* rock salt indium monophosphide (Fm-3m, no. 225), (110) biaxial strain, ε = +1%: SCAN theoretical bandgap 0.0 eV [measured: unstrained InP (zincblende, F-43m): band gap 1.34 eV (300 K)]
* SrAuCuSi2 (strontium gold copper silicide) (I-4m2, no. 119): HSE theoretical bandgap 0.0 eV
* Al2S3 (C2/m), on the lattice of Ga2S3: rVV10 theoretical bandgap 1.9 eV [measured: unstrained Al2S3 (P61): band gap 4.1 eV]
* InCuSiTe3Se (P1, no. 1): DFT-LDA theoretical bandgap 0.8 eV
* zinc blende Si0.5Ge0.5, uniaxially strained by +1% along [110]: HSEsol theoretical bandgap 1.0 eV [measured: Si0.5Ge0.5 (alloy, amorphous): optical gap 1.45 eV (film, hydrogenated a-Si,Ge:H, about 50 at.% Ge, glow discharge, Tauc plot)]
* Li2AuSi (lithium gold silicide) (F-43m, no. 216), at the lattice parameters of Li2AuGe: BEEF-vdW theoretical bandgap 0.0 eV
* W3Te (tungsten telluride) (Pm-3n, no. 223), at the lattice parameters of Nb3Te: r2SCAN-L theoretical bandgap 0.0 eV
* ordered W0.625Mo0.375 (P-4m2, no. 115): DFT-LDA theoretical bandgap 0.0 eV
* MgZr2C (magnesium zirconium carbide) (R3m, no. 160): HSE theoretical bandgap 0.0 eV
* A15 Cr3Ge, biaxially strained by -3% in the (001) plane, cell otherwise fixed: MS2 theoretical bandgap 0.0 eV [measured: unstrained Cr3Ge (A15, Pm-3n): band gap 0 eV (a metal, no gap)]
* silicon(IV) selenide (SiSe2) (Ibam, no. 72): GW (G0W0 from HSE06) theoretical bandgap 3.8 eV [measured: SiSe2 (phase not stated): band gap 2.4 eV]
* ordered Ge0.5Si0.5C (R3m, no. 160), +2.4% [1-100]/[0001] shear strain: DFT-LDA theoretical bandgap 0.2 eV
* GaBiO4 (gallium bismuth oxide) (Cmmm, no. 65): HSE theoretical bandgap 0.8 eV
* Gd3GaC (gadolinium gallium carbide) (Pm-3m, no. 221): GGA-PBEsol theoretical bandgap 0.0 eV
* CoPt3 (C2/m): HSE12s theoretical bandgap 0.0 eV
* Hf3SnO8 (hafnium tin oxide) (I-42m, no. 121), (001) biaxial strain, ε = +1.2%: GGA-PBEsol theoretical bandgap 3.6 eV
* Ti4MoAl3 intermetallic (I4/mmm, no. 139): HSE theoretical bandgap 0.0 eV
* AlYO3 (aluminum yttrium oxide) (P21/m, no. 11): HSE theoretical bandgap 4.3 eV
* Sc6Mg2CO (Fm-3m, no. 225): r²SCAN theoretical bandgap 0.0 eV
* Sr2PdO4 (Cmmm): r²SCAN theoretical bandgap 1.0 eV
* inverse Heusler CoFe2Si, (001) biaxial strain, ε = +1.5%: HSE theoretical bandgap 0.0 eV
* ordered ZnSe0.25S0.5Te0.25 (Cm, no. 8), +3.6% [100] uniaxial strain, lateral dimensions fixed: DD-RSH-CAM theoretical bandgap 1.9 eV
* ordered Ga0.25Al0.75N (R-3m, no. 166), (0001) biaxial strain, ε = -2%: r²SCAN theoretical bandgap 3.9 eV [measured: Ga0.25Al0.75N (alloy, wurtzite, P63mc): band gap 5.25 eV (film, 300 K, deep-UV photoluminescence)]
* K2SeI4 (I4/mmm, no. 139), +1.12% [001]/[110] shear strain: DD-r2SCANH theoretical bandgap 3.1 eV